Computed values

CdZnS₂ in Pna2₁, No. 33 was studied in r²SCAN+rVV10, where its total magnetic moment per atom equals 0.00 μ_B/atom.

Within r2SCAN, Cs₂PbSn in Cmm2, No. 35 is found to have a total magnetic moment per atom of 0.00 μ_B/atom.

Li₂Cu₂O₃ in Immm, No. 71 was studied in HSE06, where its total magnetic moment per atom equals 0.00 μ_B/atom.

Within BEEF-vdW, Fe2GeSe5 in C2 is found to have a total magnetic moment per atom of 0.00 μ_B/atom.

KLaCo₂O₅ in P4/mmm, No. 123 was studied in r²SCAN+U+rVV10, where its total magnetic moment per atom equals 0.00 μ_B/atom.

Rb₂SbBrCl₄ in C2, No. 5 was studied in r²SCAN+rVV10, where its total magnetic moment per atom equals 0.00 μ_B/atom.

CsAgH₂ in P4/mmm, No. 123 was studied in r2SCAN, where its total magnetic moment per atom equals 0.00 μ_B/atom.

Zr₂Ta₃OsSi₂ in P4/mmm, No. 123 was studied in PBE, where its total magnetic moment per atom equals 0.00 μ_B/atom.

Within r²SCAN+U, Li8Mn2Pt3RuO16 in P1 (remark: the magnetic order is undecided) is found to have a total magnetic moment per atom of 0.27 μ_B/atom.

Within r2SCAN, YbPdAs in P6₃/mmc, No. 194 is found to have a total magnetic moment per atom of 0.00 μ_B/atom.

UAsSe in P4/nmm, No. 129 was studied in r2SCAN (remark: the magnetic order is undecided), where its total magnetic moment per atom equals 0.89 μ_B/atom. As measured, UAsSe (P4/nmm) has a saturation moment per atom of 0.43 μB (4.2 K, spontaneous moment from easy-axis magnetisation).

Within r2SCAN, Sc2NiH9 in Immm is found to have a total magnetic moment per atom of 0.00 μ_B/atom.

CsNbCl₃ in P6₃/mmc, No. 194 was studied in PBE, where its total magnetic moment per atom equals 0.60 μ_B/atom.

Within r2SCAN, Sr₂FeRuO₆ in I4/m, No. 87 is found to have a total magnetic moment per atom of 0.00 μ_B/atom.

ThTiO₄ in I4₁/a, No. 88 was studied in HSE06, where its total magnetic moment per atom equals 0.00 μ_B/atom.

Within r2SCAN, CsCuFe₂S₄ in Cm, No. 8 is found to have a total magnetic moment per atom of 0.00 μ_B/atom.

Within r2SCAN, Mn₃Fe₃GeP₂ in P6̄, No. 174 is found to have a total magnetic moment per atom of 1.51 μ_B/atom.

Within r2SCAN, Li4CrMn2P3 in P21/m is found to have a total magnetic moment per atom of 0.00 μ_B/atom.

SrEuMgH6 in P3m1 was studied in r²SCAN+rVV10, where its total magnetic moment per atom equals 0.78 μ_B/atom.

TiIrSn in C2/m was studied in r2SCAN, where its total magnetic moment per atom equals 0.00 μ_B/atom.

Cs₂In₃Br₉ in R3m, No. 160 was studied in r²SCAN+rVV10, where its total magnetic moment per atom equals 0.00 μ_B/atom.

MnAu2Zn in Fm-3m was studied in PBE, where its total magnetic moment per atom equals 1.02 μ_B/atom. Experimentally, MnAu2Zn (B2, Pm-3m) has a saturation moment per atom of 1.15 μB.

Mn₂AlO₂(PO₄) in C2, No. 5 was studied in r²SCAN+U, where its total magnetic moment per atom equals 0.00 μ_B/atom.

Within r²SCAN+U, NiMn2ReO6 in R3 is found to have a total magnetic moment per atom of 0.00 μ_B/atom.